GaB$_2$P$_3$ (space group P3m1), substitutional germanium impurity at the phosphorus site (GeP) (next to 1 B), sublattice concentration 1/12 | PBE (remark: doubtful: it includes the strain energy of another functional's geometry) | energy of substitution 1.20 eV
NbAs2 (space group C2/m), (100) surface, 12.3 Å film | LDA | work function Φ 4.92 eV
vacancy-ordered double perovskite Cs$_2$TeCl$_6$, (111) face, 6.2 Å thick film | PBEsol | computed bandgap 2.83 eV; vs experiment: bulk Cs2TeCl6 (Fm-3m): optical gap 2.51 eV (powder, optical absorption edge)
ordered Ga$_{0.2}$Al$_{0.8}$Sb (space group Imm2), (100) face, 8.7 Å thick film | PBEsol | ionisation energy 4.82 eV
ordered In$_{0.5}$Ga$_{0.5}$N (space group Pmn2$_1$), (100) face, 6.8 Å thick film | PBE | surface energy γ 1.23 J/m2
SnGeF4 (space group P21), sheet, 1 layer | r2SCAN+rVV10+SOC (remark: doubtful: it includes the strain energy of another functional's geometry) | energy of cleavage 0.40 J/m2
ordered InTe$_{0.5}$Se$_{0.25}$S$_{0.25}$ (space group Pm) | LDA | mean atomic volume 30.7 Å³ per atom
CdIn$_2$Se$_4$ (space group P$\bar{4}$2m) | HSE06@PBE | computed bandgap 1.70 eV; vs experiment: band gap 1.61 eV (α, 83 K, indirect, photoconductivity)
Ni3Sn2Bi2 (space group C2/m), (001) surface, 10.5 Å film | PET-OMat-S (machine-learned potential) | surface energy γ 0.48 J/m2
KLiAgI3 (space group Pmm2), neutral K-on-Ag antisite, 24-atom cell | HSE06@PBE | computed maximum gap around the Fermi energy 3.798 eV | computed ε(lowest unoccupied) − ε(highest occupied) 3.798 eV
fluorite CaF$_2$, (111) face, 6.4 Å thick film | HSE06@PBE | ionisation energy 9.81 eV; vs experiment: CaF2 (Fm-3m): ionisation energy 11.96 eV (printed as work function, counted from valence band top)
ordered NaZnAs$_{0.5}$Sb$_{0.5}$ (space group P4mm) | SevenNet-0 (machine-learned potential) | polycrystalline shear modulus in the Voigt-Reuss-Hill approximation 10.94 GPa | Young's modulus E in the Hill approximation 29.18 GPa | elastic constant C$_{11}$ 48.55 GPa | elastic constant C$_{12}$ 17.74 GPa | elastic constant C$_{13}$ 21.88 GPa | elastic constant C$_{33}$ 43.20 GPa
ordered In$_{0.5}$Ga$_{0.5}$P (space group P3m1), (11$\bar{2}$0) face, 8.1 Å thick film | AM05 | computed smallest direct gap 1.841 eV; vs experiment: bulk In0.5Ga0.5P (alloy, F-43m): band gap 1.85 eV (direct)
Ta$_3$B$_2$ (space group P4/mbm), (100) face, 9.3 Å thick film | r²SCAN | electronic DOS in a window of about ±0.2 eV centered on the Fermi energy 0.478 states/eV per atom
Si$_6$CGe$_5$ (space group Cm), substitutional aluminum impurity at the silicon site (AlSi) (site 3 of 6), sublattice concentration 1/18 | PBE | electronic DOS in a window of about ±0.4 eV centered on the Fermi energy 0.108 states/eV per atom
ordered Ta$_{0.5}$Nb$_{1.5}$Se$_8$I (space group I222) | PBE (remark: doubtful: it includes the strain energy of another functional's geometry) | mixing energy relative to Ta$_2$Se$_8$I and Nb$_2$Se$_8$I in the I422 structure -0.893 meV/atom
rock salt LuS | WC | E$_f$ -2.05 eV per atom; vs experiment: formation enthalpy -416.6 kJ/mol (powder, 298 K, Knudsen effusion mass spectrometry with Gibbs-Duhem integration)
gamma-SnF2 (space group P41212), (001) surface, 10.2 Å film | SevenNet-l3i5 (machine-learned potential) | surface energy γ 0.15 J/m2
TiO2(B) (space group C2/m) | rigid-ion Morse (force field) (remark: doubtful: it relaxed to a cell whose proportions differ from the given one's by over 8%) | mean atomic volume 12.3 Å³ per atom; vs experiment: TiO2 (P42/mnm): volume 10.39 Å³/atom (diffraction)
SnSi2Ge3 (space group Cm), neutral Ge-on-Si antisite (site 3 of 4), 36-atom cell, from the pure elements | r²SCAN (remark: doubtful: it includes the strain energy of another functional's geometry) | defect formation enthalpy ΔH$_f$ -0.02 eV
γ-InSe (space group R3m), sheet, 3 layers | PBE | electron affinity χ 4.71 eV; vs experiment: InSe (layered, R3m): electron affinity 4.45 eV (few layers)
ordered Hf$_{0.5}$Zr$_{0.5}$Al$_3$ (space group I4mm), (100) face, 8.0 Å thick film | PET-OMat-S (machine-learned potential) | surface energy γ 1.60 J/m2
MgIn2Se4 (space group R-3m), sheet, 1 layer | r2SCAN+rVV10 | electron affinity χ 4.44 eV
BiSc$_3$Se$_2$Te$_4$, sheet | PBEsol0 (remark: doubtful) | ionisation energy 6.71 eV